{"compound": "MgPt3", "space_group": "I4/mmm", "method": "r²SCAN", "volume [Å³ per atom]": 15.2, "experimental value": "MgPt3 (P4/mmm): volume = 14.00 Å³/atom (diffraction)"}